Simulation summary

We ran HSE06 on the neutral aluminum self-interstitial in AlGaIn₄As₆ (space group No. 6) (24-atom cell) and found that its calculated widest band gap in the vicinity of the Fermi level is 0.621 eV and its calculated electronic gap between occupied and empty levels is 0.000 eV.

We ran BLYP on Mg₂BaSb₂ (space group No. 15) and found that its calculated widest band gap in the vicinity of the Fermi level is 1.198 eV and its calculated electronic gap between occupied and empty levels is 1.198 eV.

We ran HSE06 on GaBP₂ (space group No. 26) and found that its calculated widest band gap in the vicinity of the Fermi level is 0.933 eV and its calculated electronic gap between occupied and empty levels is 0.933 eV.

We ran TM on a neutral tellurium vacancy in CrKSeTe (space group No. 160) (28-atom cell) and found that its calculated widest band gap in the vicinity of the Fermi level is 0.388 eV and its calculated electronic gap between occupied and empty levels is 0.000 eV.

When Al₃In₃P₄As₂ (space group No. 156) is calculated with HSE06, the calculated widest band gap in the vicinity of the Fermi level is 1.723 eV and the calculated electronic gap between occupied and empty levels is 1.723 eV.

We ran HSE06 on a neutral oxygen vacancy (next to 2 Al and 2 Ni) in inverse spinel Al₂NiO₄ (space group No. 74) (28-atom cell) and found that its calculated widest band gap in the vicinity of the Fermi level is 2.141 eV, its calculated electronic gap between occupied and empty levels is 2.141 eV, its total spin magnetic moment of the cell is 7.999 μB and its largest local magnetic moment (spin contribution) is 1.689 μB. Experimentally, undoped Al2NiO4 (spinel, Fd-3m) has an optical gap of 3.34 eV (ceramic, 298 K, direct-transition plot, UV-Vis absorption).

When substitutional sulfur on the tellurium site (site 2 of 5) in ZnHg₅SeTe₅ (space group No. 1) (1 in 15) is calculated with MN15 (remark: doubtful: the k-mesh, or the interpolation on it, may be too coarse), the calculated widest band gap in the vicinity of the Fermi level is 1.453 eV and the calculated electronic gap between occupied and empty levels is 1.453 eV.

When substitutional aluminum on the tungsten site in 2H-WSe₂ (1 in 8) is calculated with HSE06+D3(BJ), the calculated widest band gap in the vicinity of the Fermi level is 0.745 eV and the calculated electronic gap between occupied and empty levels is 0.000 eV. When undoped WSe2 (layer-type, P63/mmc) is measured, the band gap is 1.2 eV.

We ran GFN1-xTB (tight binding) on substitutional cadmium on the mercury site in HgAg₂I₄ (space group No. 111) (16.7% Cd) and found that its calculated widest band gap in the vicinity of the Fermi level is 3.192 eV and its calculated electronic gap between occupied and empty levels is 3.192 eV. As measured, HgAg2I4 (I-4) has a band gap of 2.45 eV (nanostructure, diffuse reflectance).

When HgAg₂Br₄ (space group No. 121) is calculated with GW (G₀W₀@r2SCAN), the calculated widest band gap in the vicinity of the Fermi level is 2.791 eV and the calculated electronic gap between occupied and empty levels is 2.791 eV.

We ran HSE06 on Sr2MgS3 (space group P-3m1) and found that its calculated widest band gap in the vicinity of the Fermi level is 3.466 eV and its calculated electronic gap between occupied and empty levels is 3.466 eV.

We ran DD-r2SCANH on substitutional carbon on the nitrogen site (site 1 of 2) in Al₄N₃P (space group No. 36) (1 in 18) (remark: doubtful) and found that its calculated widest band gap in the vicinity of the Fermi level is 1.615 eV.

When KHS (space group No. 26) is calculated with GW (G₀W₀@r2SCAN), the calculated widest band gap in the vicinity of the Fermi level is 5.713 eV and the calculated electronic gap between occupied and empty levels is 5.713 eV.

We ran AM05 on ordered Mg₀.₃₇₅Cd₀.₆₂₅Se (space group No. 6) and found that its calculated widest band gap in the vicinity of the Fermi level is 1.357 eV and its calculated electronic gap between occupied and empty levels is 1.357 eV.

We ran HISS on substitutional antimony on the niobium site in layered NbLiO₂ (1 in 8) and found that its calculated widest band gap in the vicinity of the Fermi level is 1.278 eV and its calculated electronic gap between occupied and empty levels is 0.791 eV.

When Li substituting for Na (site 1 of 2) in Na2MnSiO4 (space group Pc) (1 in 8) is calculated with HISS, the calculated widest band gap in the vicinity of the Fermi level is 4.597 eV, the calculated electronic gap between occupied and empty levels is 4.597 eV, the total spin magnetic moment of the cell is 20 μB and the largest local magnetic moment (spin contribution) is 4.289 μB.